| compound | space group | system | expt. | theory | remark | result |
|---|---|---|---|---|---|---|
| B11 TiAu | #129 | Ag incorporated on the Au sublattice, 12.5% Ag doping | - | PBEsol | - | D(E) averaged from about 0.4 eV below to about 0.4 eV above E$_F$ 0.592 states/eV per atom |
| TiNb$_2$Ru$_4$Al | #166 | - | - | r2SCAN+SOC | - | D(E) averaged from about 0.4 eV below to about 0.4 eV above E$_F$ 0.545 states/eV per atom |
| Au$_4$Ag$_3$Al | #123 | neutral Ag-on-Au antisite defect (13-fold site), 32-atom host supercell | - | optB88-vdW | - | D(E) averaged from about 0.4 eV below to about 0.4 eV above E$_F$ 0.272 states/eV per atom |
| SrIr$_4$Zn$_8$ | #12 | neutral Ir-on-Zn antisite defect (next to 4 Ir and 6 Zn), 26-atom host supercell | - | r2SCAN+SOC | - | D(E) averaged from about 0.4 eV below to about 0.4 eV above E$_F$ 0.455 states/eV per atom |
| CoPt$_3$Al$_4$ | #146 | - | - | r2SCAN | - | D(E) averaged from about 0.4 eV below to about 0.4 eV above E$_F$ 0.512 states/eV per atom; G$_{Hill}$ 74.10 GPa; VRH Young's modulus 197.4 GPa; mixing enthalpy with respect to P213 PtAl and P213 CoAl 31.54 meV atom⁻¹; Poisson's ratio (Voigt–Reuss–Hill average) 0.332; longitudinal sound velocity v$_l$ (polycrystalline) 5.124 km s⁻¹ |
| LaYAgCu | F-43m | Gd substituting for Y, 1 in 8 | - | mBEEF | - | D(E) averaged from about 0.4 eV below to about 0.4 eV above E$_F$ 0.738 states/eV per atom; spin polarization near E$_F$ 1.55 %; M$_{tot}$ per cell 7.243 μ_B; largest local spin magnetic moment μ$_{spin}$ 7.011 μ_B |
| MgY$_2$Ni$_9$ | #12 | Hf incorporated on the Y sublattice, 1 out of 6 | - | AM05 | - | D(E) averaged from about 0.4 eV below to about 0.4 eV above E$_F$ 1.063 states/eV per atom |
| niobium monosulfide (NbS) | #164 | Pd incorporated on the Nb sublattice, 1 out of 18 | - | r2SCAN | - | D(E) averaged from about 0.4 eV below to about 0.4 eV above E$_F$ 0.540 states/eV per atom |
| Cu3Au-type Pt$_3$Sn | - | Zn incorporated on the Pt sublattice, 1 out of 24 | - | LDA | - | D(E) averaged from about 0.4 eV below to about 0.4 eV above E$_F$ 0.331 states/eV per atom |
| Ta$_5$Se$_8$ | #12 | Te incorporated on the Se sublattice (site 1 of 3), 1 out of 16 | - | HSE06 | - | D(E) averaged from about 0.4 eV below to about 0.4 eV above E$_F$ 0.357 states/eV per atom |
| NbVW$_2$ | #216 | Fe incorporated on the W sublattice (next to 4 V and 4 W), 6.25% Fe doping | - | PBEsol | - | D(E) averaged from about 0.4 eV below to about 0.4 eV above E$_F$ 0.780 states/eV per atom |
| Ba2AuCu | Pmc21 | neutral Ba vacancy (next to 4 Au and 3 Cu), 32-atom cell | - | LDA | - | D(E) averaged from about 0.4 eV below to about 0.4 eV above E$_F$ 0.625 states/eV per atom |
| ordered SrPd$_2$P$_{0.5}$Sb$_{1.5}$ | #115 | - | - | HISS | - | D(E) averaged from about 0.4 eV below to about 0.4 eV above E$_F$ 0.389 states/eV per atom |
| La$_3$PdSn$_3$Ge$_2$ | #157 | neutral Pd-on-Ge antisite defect, 27-atom host supercell | - | r2SCAN | - | D(E) averaged from about 0.4 eV below to about 0.4 eV above E$_F$ 0.509 states/eV per atom |
| Sc3PdGaSn | I4/mmm | - | - | r2SCAN | - | D(E) averaged from about 0.4 eV below to about 0.4 eV above E$_F$ 0.719 states/eV per atom; G$_{Hill}$ 32.28 GPa; VRH Young's modulus 85.91 GPa; mixing enthalpy with respect to P4/mmm Sc$_3$PdGa$_2$ and P4/mmm Sc$_3$PdSn$_2$ 22.70 meV atom⁻¹; Poisson's ratio (Voigt–Reuss–Hill average) 0.331; longitudinal sound velocity v$_l$ (polycrystalline) 4.618 km s⁻¹ |
| NbNi2Si2 | I4/mmm | Al substituting for Ni, 1 in 10 | - | HISS | - | D(E) averaged from about 0.4 eV below to about 0.4 eV above E$_F$ 0.230 states/eV per atom |
| γ′-trinickel aluminide | #221 | - | ordered moment 0.075 μB (cubic Cu3Au type (L1_2), for Ni, magnetisation) | v2-sregTM | - | D(E) averaged from about 0.4 eV below to about 0.4 eV above E$_F$ 0.703 states/eV per atom; spin polarization near E$_F$ -39.36 %; largest local spin magnetic moment μ$_{spin}$ 0.302 μ_B |
| Ca$_3$Ni$_8$In | #160 | Mn incorporated on the Ni sublattice (site 3 of 4), 4.17% Mn doping | - | PBEsol | - | D(E) averaged from about 0.4 eV below to about 0.4 eV above E$_F$ 0.833 states/eV per atom; spin polarization near E$_F$ -3.46 %; M$_{tot}$ per cell 4.052 μ_B; largest local spin magnetic moment μ$_{spin}$ 3.127 μ_B |
| NbWS$_3$Se | #156 | Sb incorporated on the S sublattice (site 2 of 6), 1 out of 24 | - | GFN1-xTB (tight binding) | doubtful: the cells may differ in a second way, such as a distortion that only some of them made, so their differences needn't come from the stated change | D(E) averaged from about 0.4 eV below to about 0.4 eV above E$_F$ 0.587 states/eV per atom |
| MgYCo$_2$Cu$_2$ | #44 | - | - | r2SCAN+SOC | - | D(E) averaged from about 0.4 eV below to about 0.4 eV above E$_F$ 0.646 states/eV per atom; largest local spin magnetic moment μ$_{spin}$ 1.350 μ_B; largest orbital moment magnitude on any atom 0.067 μ_B |
| Y$_5$Rh$_2$Au | #69 | neutral Au-on-Y antisite defect (4-fold site), 32-atom host supercell | - | r2SCAN+SOC | - | D(E) averaged from about 0.4 eV below to about 0.4 eV above E$_F$ 0.771 states/eV per atom |
| Bi$_5$S$_7$ | #12 | neutral S vacancy (site 2 of 4), 36-atom host supercell | - | r2SCAN | - | D(E) averaged from about 0.4 eV below to about 0.4 eV above E$_F$ 0.114 states/eV per atom |
| PdAl$_2$ | #225 | - | - | WC | - | D(E) averaged from about 0.4 eV below to about 0.4 eV above E$_F$ 0.386 states/eV per atom |
| Be17Hf2 | R-3m | - | - | r2SCAN | - | D(E) averaged from about 0.4 eV below to about 0.4 eV above E$_F$ 0.149 states/eV per atom |